formula, space group, method, remark, result, experiment
Ni4BeAl, No. 123, r²SCAN, -, E_form -0.43 eV atom⁻¹, -
YNb3N4, No. 166, r²SCAN, -, net magnetic moment μ 0.00 μ_B/atom, -
Mn7O6Br2, P-4m2, r²SCAN+U, -, "E(lowest collinear) − E(noncollinear) 1.5 meV per magnetic atom; energy gain of noncollinear order at fixed geometry 1.2 meV per magnetic atom; energy gain of noncoplanar order over the lowest coplanar or collinear state 0.0 meV per magnetic atom; stabilization energy of the most stable spin configuration found, collinear or not, relative to the trial's own configuration 1.5 meV per magnetic atom; relative spin angle θ for the closest neighbors that are not collinear 137 °; net magnetisation per magnetic atom with non-collinear spins allowed 0.33 μB", -
CoPdO4, No. 43, r²SCAN, -, theoretical band gap 0.00 eV, -
ordered Rb0.5K0.5MgH3, No. 123, HSE, -, theoretical band gap 3.37 eV, -
zabuyelite (lithium carbonate), No. 15, HSE, -, E_form -1.98 eV atom⁻¹, formation enthalpy = -1215.9 kJ/mol (298 K)
BaRhSnF, P4/nmm, r²SCAN, -, cell volume per atom 23.3 Å³ per atom, -
MnIr2Al4, No. 141, r²SCAN, -, cell volume per atom 14.9 Å³ per atom, -
potassium trifluoroargentate(II), No. 62, GGA-PBE, -, calculated density 4.00 g/cm³; energy relative to the most stable decomposition products -32 meV atom⁻¹; cohesive energy of the solid 3.23 eV atom⁻¹; total DOS at the Fermi energy 0.27 per eV per atom, -
CsNb2O4F3, No. 42, r²SCAN+rVV10, -, calculated density 5.25 g/cm³; energy relative to the most stable decomposition products 184 meV atom⁻¹; cohesive energy of the solid 5.80 eV atom⁻¹, -
Cs2FeCl5, No. 123, r²SCAN+U+rVV10, -, calculated density 3.20 g/cm³, -
CsMnFe2Se4, No. 3, r²SCAN, -, cell volume per atom 31.3 Å³ per atom, -
NaCuZrS3, No. 63, r²SCAN, -, E_form -1.41 eV atom⁻¹, -
ordered Mg0.5Cd0.5Te, No. 122, r²SCAN, -, calculated density 4.72 g/cm³; energy relative to the most stable decomposition products 2 meV atom⁻¹; cohesive energy of the solid 2.64 eV atom⁻¹, -
Pr2Ru2I, P63/mmc, r²SCAN, -, calculated density 7.12 g/cm³; energy relative to the most stable decomposition products 11 meV atom⁻¹; total DOS at the Fermi energy 0.59 per eV per atom, -
Rb4N5(N3)Br2, No. 38, HSE, -, theoretical band gap 4.95 eV, -
CsCu3S2, No. 164, HSE, -, E_form -0.69 eV atom⁻¹, -
OsSbAs, Pmn21, r²SCAN, -, E_form -0.14 eV atom⁻¹, -
NdPt2B, No. 180, GGA-PBE, -, G 44 GPa; elastic modulus 120 GPa, -
NbSiSeBr7, C2, r²SCAN+D4, -, net magnetic moment μ 0.00 μ_B/atom, -
K2S3O10, No. 5, r²SCAN+rVV10, -, net magnetic moment μ 0.00 μ_B/atom, -
EuGaCl3, No. 63, r²SCAN+rVV10, the magnetic order is undecided, "highest magnetic moment on any atom 6.85 μB; μ0M 0.61 T; lowest energy among non-FM spin configurations, referenced to FM 0.0 meV per magnetic atom", -
AgCu(CN)2, No. 166, r²SCAN+rVV10, -, cell volume per atom 16.1 Å³ per atom, -
Na2CdS2, P3221, r²SCAN+rVV10, -, cell volume per atom 22.7 Å³ per atom, -
(NH4)2Se4, No. 5, r²SCAN+rVV10, -, E_form -0.28 eV atom⁻¹, -
rubidium hexafluoroantimonate, No. 148, HSE, -, cell volume per atom 25.2 Å³ per atom, -
Cs3Au3As2, P63mc, r²SCAN+rVV10, -, E_form -0.51 eV atom⁻¹, -
ordered CuGa0.5Al0.5Se2, No. 7, r²SCAN with spin-orbit coupling, -, VBM spin splitting (r2SCAN) 3 meV; Rashba parameter at the VBM (r2SCAN) 0.15 eV Å; single-axis spin fraction at the valence band edge in r²SCAN 54 %; overall single-axis fraction of the VBM spin texture (r2SCAN) 53 %; r²SCAN spin-splitting energy ΔE at the CBM 0.000 meV, -
NSe2Br3, No. 5, r²SCAN+D4, -, theoretical band gap 0.91 eV, -
K3Ta3O6(BO3)2, P-62m, GGA-PBE, -, cell volume per atom 13.4 Å³ per atom, volume = 13.02 Å³/atom (diffraction)
TbCr2Si2, No. 139, GGA-PBE, 4f moments left out, "highest magnetic moment on any atom 1.97 μB; μ0M 0.00 T; magnitude of the spin polarisation of the Fermi-level density of states 0.0 %; lowest energy among non-FM spin configurations, referenced to FM -160 meV per magnetic atom", -
KZnP, No. 187, LAK, -, net magnetic moment μ 0.00 μ_B/atom, -